Computed values

Task: estimate the r2SCAN and r2SCAN+rVV10 result for beta-lead(II) oxide (No. 57).
Answer: high-frequency dielectric constant ε∞ 6.21, vibrational part of the static dielectric constant 69.0, RI 2.49, Δn 0.173, sub-gap reflectivity R 0.183 and electronic polarizability volume 5.82 Å³ per formula unit
In experiments on it, the refractive index is 2.61 (mineral optics) and the size of the birefringence is 0.2 (massicot).

Q: What does HSE give for Ta2W2O11 (No. 166)?
A: The high-frequency dielectric constant ε∞ is 3.76, the RI is 1.94, the Δn is 0.099, the sub-gap reflectivity R is 0.102 and the electronic polarizability volume is 26.3 Å³ per formula unit.

Q: What does r²SCAN give for K3ScSi2O7 (No. 194)?
A: The high-frequency dielectric constant ε∞ is 2.76, the vibrational part of the static dielectric constant is 5.76, the RI is 1.66, the Δn is 0.021, the sub-gap reflectivity R is 0.062 and the electronic polarizability volume is 16.5 Å³ per formula unit.

Q: What does r2SCAN+U give for La2ZnNiO6 (No. 148)?
A: The high-frequency dielectric constant ε∞ is 8.06, the vibrational part of the static dielectric constant is 18.1, the RI is 2.84, the Δn is 0.030, the sub-gap reflectivity R is 0.230 and the electronic polarizability volume is 19.3 Å³ per formula unit.

Task: estimate the HSE result for Ca3P4 (No. 43).
Answer: high-frequency dielectric constant ε∞ 8.76, RI 2.96, Δn 0.401, sub-gap reflectivity R 0.245 and electronic polarizability volume 26.9 Å³ per formula unit

Q: What does r2SCAN+U and HSE06 give for BaCrF6 (No. 12) (remark: has imaginary modes)?
A: The high-frequency dielectric constant ε∞ is 2.54, the RI is 1.59, the Δn is 0.054, the sub-gap reflectivity R is 0.052, the electronic polarizability volume is 9.01 Å³ per formula unit and the highest infrared-active longitudinal optical mode frequency is 708 cm-1.

Task: estimate the r²SCAN result for Zr2Pt2GaSb (No. 122).
Answer: high-frequency dielectric constant ε∞ 16.1, vibrational part of the static dielectric constant 4.10, RI 4.01, Δn 0.006, sub-gap reflectivity R 0.361 and electronic polarizability volume 24.8 Å³ per formula unit

Task: estimate the HSE result for BiAsO3 (No. 14).
Answer: high-frequency dielectric constant ε∞ 4.86, RI 2.20, Δn 0.084, sub-gap reflectivity R 0.141 and electronic polarizability volume 10.0 Å³ per formula unit